{"formula": "Ag₃CuAl₂", "sg": "P4mm, No. 99", "case": "(110)-oriented surface, 4.3 Å film", "xc": "r2SCAN", "remark": "doubtful", "density of electronic states g(E) within roughly 0.2 eV on either side of the Fermi level [states/eV per atom]": 0.412}
{"formula": "ordered Ga₀.₂Al₀.₈As₀.₄Sb₀.₆", "sg": "I4̄m2, No. 119", "xc": "PBEsol", "theoretical minimum direct band gap [eV]": 0.891}
{"formula": "fcc iridium", "sg": "Fm3̄m, No. 225", "case": "(311)-oriented surface, 13.9 Å film", "xc": "HSE03", "theoretical E_gap [eV]": 0.00, "measured": "bulk Ir (fcc, Fm-3m): band gap 0 eV (a metal, no gap)"}
{"formula": "WTi₂C₂Si", "sg": "P3m1, No. 156", "case": "Mn-for-Ti substitution (site 3 of 4), 1 in 16", "xc": "PBEsol", "remark": "doubtful: the cells may differ in a second way, such as a distortion that only some of them made, so their differences needn't come from the stated change", "density of electronic states g(E) within roughly 0.4 eV on either side of the Fermi level [states/eV per atom]": 0.420}
{"formula": "ScZr₅N₆", "sg": "C2/m, No. 12", "xc": "PBEsol", "cell volume per atom [A^3/atom]": 11.7}
{"formula": "Fe₄Co₃PtNi₂", "sg": "Amm2, No. 38", "case": "(010)-oriented surface, 5.4 Å film", "xc": "HSE06", "work function Φ [eV]": 4.33}
{"formula": "Mo₂CoNi₂Si₄", "sg": "P3̄m1, No. 164", "xc": "r2SCAN", "density of electronic states g(E) within roughly 0.2 eV on either side of the Fermi level [states/eV per atom]": 0.949}
{"formula": "MgZn₂O₃", "sg": "P2₁/m, No. 11", "case": "Cd-for-Zn substitution (site 2 of 2), 1 in 8", "xc": "r2SCAN0", "theoretical largest Eg near the Fermi energy [eV]": 4.480, "theoretical E_LUMO − E_HOMO [eV]": 4.480, "measured": "MgZn2O3 (alloy, P63mc): band gap 3.99 eV (film, optical transmission)"}
{"formula": "AgGa₂S₃I", "sg": "P1, No. 1", "case": "neutral missing S atom (next to 3 Ga), 35-atom cell", "xc": "PBEsol", "mean outward NN displacement Δr around the defect [Å]": -0.114, "largest displacement magnitude among host-lattice atoms [Å]": 0.512}
{"formula": "Ba₂Pt₄InSn", "sg": "P3̄m1, No. 164", "case": "neutral missing Pt atom (next to 3 In and 3 Pt), 32-atom cell", "xc": "r2SCAN", "density of electronic states g(E) within roughly 0.4 eV on either side of the Fermi level [states/eV per atom]": 0.436}
{"formula": "Sr₂Pt₄Si₃", "sg": "I4̄m2, No. 119", "xc": "PET-OMAD-S (machine-learned potential)", "polycrystalline shear modulus in the Voigt-Reuss-Hill approximation [GPa]": 40.19, "Young's modulus E in the Hill approximation [GPa]": 108.3, "single-crystal elastic constant C11 [GPa]": 172.2, "single-crystal elastic constant C12 [GPa]": 72.10, "single-crystal elastic constant C13 [GPa]": 96.16, "single-crystal elastic constant C33 [GPa]": 200.4}
{"formula": "Cu₂CrSe₄", "case": "freestanding sheet", "xc": "r2SCAN", "lattice parameter a [Å]": 5.417, "height difference Δz between the highest and lowest atoms [Å]": 2.765}
{"formula": "ordered AlSCl₀.₅Br₀.₅", "sg": "Cm, No. 8", "case": "N-for-S substitution (site 2 of 2), 1 in 12", "xc": "LDA", "remark": "doubtful: it includes the strain energy of another functional's geometry", "substitution energy [eV]": 1.97}
{"formula": "RuIrCo₃", "case": "(010) slab, about 7 Å thick (on the ordered crystal's own axes)", "xc": "LDA", "net magnetization [Bohr magnetons per atom]": 0.54}
{"formula": "HgSbP", "sg": "P3m1, No. 156", "xc": "r2SCAN", "density of electronic states g(E) within roughly 0.4 eV on either side of the Fermi level [states/eV per atom]": 0.286}
{"formula": "CoNiB", "sg": "Fdd2, No. 43", "case": "(010)-oriented surface, 4.6 Å film", "xc": "HSEsol", "theoretical E_gap [eV]": 0.00}
{"formula": "KTl₂AgH₄", "sg": "Imm2, No. 44", "xc": "PET-MAD-S 1.6 (machine-learned potential)", "remark": "doubtful: the cell and its end members may not have kept one structure", "ΔE_mix vs. Imm2 Tl₃AgH₄ and Imm2 K₃AgH₄ [meV atom⁻¹]": -21.44}
{"formula": "ScZr₃Zn₈", "sg": "P3m1, No. 156", "case": "Hf-for-Zr substitution (next to 12 Zn and 4 Zr), 1 in 9", "xc": "r2SCAN", "density of electronic states g(E) within roughly 0.4 eV on either side of the Fermi level [states/eV per atom]": 0.866}
{"formula": "CaMgHg2Al2", "sg": "C2/m", "xc": "PBEsol", "cell volume per atom [A^3/atom]": 21.3}
{"formula": "Sc2HfB6", "sg": "P6/mmm", "case": "(10-10) surface, 14.1 Å film", "xc": "HSE12", "work function Φ [eV]": 3.75}
{"formula": "hcp gold", "case": "substitutional Zn, 1 in 36", "xc": "r2SCAN", "remark": "doubtful", "substitution energy [eV]": -0.61}
{"formula": "Fe₁₃Ga₃", "sg": "Amm2, No. 38", "xc": "PET-OMat-S (machine-learned potential)", "enthalpy of formation [eV atom⁻¹]": -0.07}
{"formula": "scandium thiophosphate", "case": "Pb-for-Sc substitution in a sheet, 1 in 6", "xc": "PET-OMat-S (machine-learned potential)", "substitution energy [eV]": 4.07}
{"formula": "ScAuAg", "case": "(110) slab, about 7 Å thick, with Cd for the outermost Ag", "xc": "r2SCAN", "density of electronic states g(E) within roughly 0.2 eV on either side of the Fermi level [states/eV per atom]": 0.542}